DFT results

MgRuSn4 (space group No. 140)
functional: PBE
remark: doubtful
density of states within about 0.4 eV of the Fermi level: 0.262 states/eV per atom

ordered Hf0.75Zr0.25 (space group No. 25)
functional: PBEsol
lattice constant a: 3.170 Å
lattice constant b: 5.024 Å
lattice constant c: 5.481 Å
density: 11.92 g/cm³
mean distance to the nearest neighbour: 3.105 Å
shortest distance from Hf to its first shell of neighbours: 3.102 Å

AlB6N7 (space group Fmm2)
functional: LDA
remark: doubtful: it includes the strain energy of another functional's geometry
formation energy: -1.35 eV per atom

WTe2, sheet
functional: HSE06
electron affinity: 3.28 eV

Ga2AlAs3 (space group No. 156), under biaxial strain of +2.4% in the (0001) plane, other dimensions fixed
functional: PBEsol
remark: doubtful
longest distance from As to its first shell of neighbours: 2.500 Å

ordered InP0.5As0.5 (space group No. 115)
functional: PBE
lattice constant a: 4.294 Å
lattice constant c: 6.076 Å
density: 4.973 g/cm³
mean distance to the nearest neighbour: 2.615 Å

hcp Li, +5.4% [11-20]/[1-100] shear strain
functional: PBE+D3
remark: without LO-TO splitting
highest zone-center phonon: 345 cm⁻¹

C (space group No. 148)
functional: r²SCAN
lowest optical phonon at the zone centre (negative if imaginary): 730.4 cm⁻¹
mean electronic relative permittivity: 7.101
long-wavelength refractive index (mean over directions): 2.665
birefringence (extraordinary less ordinary index): -0.055
measured: C (Fd-3m): electronic permittivity 5.7; C (diamond, Fd-3m): refractive index 2.417 (visible light); C (graphite, P63/mmc): size of the birefringence 0.5 (single crystal)

cubic SrF2 (space group No. 225), +1.6% (110) biaxial strain
functional: PBEsol
energy relative to the unstrained cell: 2.541 meV/atom
mean in-plane stress, positive in tension: 1.906 GPa

Mn3NiCu2Al6 (space group No. 10), under 4.5 GPa pressure
functional: SevenNet-0 (machine-learned potential)
volume: 12.4 Å³ per atom

KAuRe2O8 (space group No. 82)
functional: r2SCAN+rVV10
calculated smallest direct gap: 1.632 eV

InGe (space group No. 221)
functional: MACE-MPA-0 (machine-learned potential)
remark: doubtful: the cell is unstable against strain in DFT
elastic constant C11: 41.97 GPa
elastic constant C12: 51.49 GPa
elastic constant C44: 7.51 GPa

Zn3S2Se (space group No. 156), +1% (0001) biaxial strain
functional: Stillinger-Weber (force field)
energy relative to the unstrained cell: 1.675 meV/atom
mean in-plane stress, positive in tension: 1.293 GPa

Cs2SnBr6 (space group No. 225)
functional: PBE
density: 4.035 g/cm³
mean distance to the nearest neighbour: 2.950 Å
lattice constant a: 11.25 Å
mean distance from the Br site to its first shell of neighbours: 2.655 Å
measured: a = 10.77 Å (powder, diffraction)

Li6AsO5Cl (space group No. 216), under biaxial strain of +2.25% in the (001) plane, other dimensions fixed
functional: HSE06@PBE
calculated smallest direct gap: 5.481 eV

Y2TaPO8 (space group No. 8), with the lattice vectors of La2TaPO8
functional: PBEsol0
calculated smallest direct gap: 5.625 eV

FeRhPtAl (space group No. 47), under 4.5 GPa pressure
functional: PBEsol
magnetic moment: 0.93 μB per atom

Pb5SnSe6 (space group P2/m), +1.6% biaxial strain in the (010) plane, other dimensions held
functional: PET-OMat-S (machine-learned potential)
energy relative to the unstrained cell: 4.650 meV/atom
mean in-plane stress, positive in tension: 1.527 GPa

ordered W0.5Mo0.5S2, 2D slab, ε_biax = -0.5% in plane
functional: PBE
hole mass (harmonic mean over directions): 0.493 m_e
energy relative to the unstrained cell: 0.914 meV/atom
mean in-plane stress, positive in tension: -0.865 N/m

MgInGaSnN4 (space group No. 6)
functional: PET-OMat-S (machine-learned potential)
bulk modulus: 126 GPa

AlB2-type VB2
functional: rSCAN
density of states within about 0.2 eV of the Fermi level: 0.384 states/eV per atom
mean Fermi velocity: 5.030 10⁵ m/s

CsLiO (space group No. 194)
functional: optB88-vdW
lowest optical phonon at the zone centre (negative if imaginary): 34.71 cm⁻¹

Ge2SSe (space group Pmn21), +3.6% shear strain between [100] and [001]
functional: rVV10
mean distance to the nearest neighbour: 2.535 Å
shortest distance from Ge to its first shell of neighbours: 2.474 Å
longest distance from Ge to its first shell of neighbours: 2.632 Å

AlB5P6 (space group No. 8)
functional: PBE
shortest distance from P to its first shell of neighbours: 1.952 Å
longest distance from P to its first shell of neighbours: 2.257 Å

SnSi3S8 (space group C2), +5.4% shear strain between [010] and [001]
functional: PW91
calculated smallest direct gap: 2.246 eV

TiTaCo6 (space group No. 123)
functional: SevenNet-l3i5 (machine-learned potential)
bulk modulus: 187 GPa

GaP, +1% (110) biaxial strain
functional: PET-OMAD-S (machine-learned potential)
lowest optical phonon at the zone centre (negative if imaginary): 338.2 cm⁻¹

Ba3WV2O9 (space group P63/mmc)
functional: r²SCAN
largest spin moment on one atom: 1.710 μB

Ti3Mn3Sn2 (space group No. 187)
functional: revPBE
remark: doubtful
calculated band gap: 0.00 eV

Sb2Te3 (space group Pnma)
functional: r2SCAN+D3(BJ)
hole mass (harmonic mean over directions): 1.509 m_e
measured: Sb2Te3 (trigonal, R-3m): hole mass 0.34 m_e (density-of-states)

LaLuF6 (space group No. 10)
functional: PBE
remark: doubtful; without LO-TO splitting
highest zone-center phonon: 440 cm⁻¹

Lu3ZrTe4 (space group No. 221)
functional: PBEsol
density of states within about 0.2 eV of the Fermi level: 0.779 states/eV per atom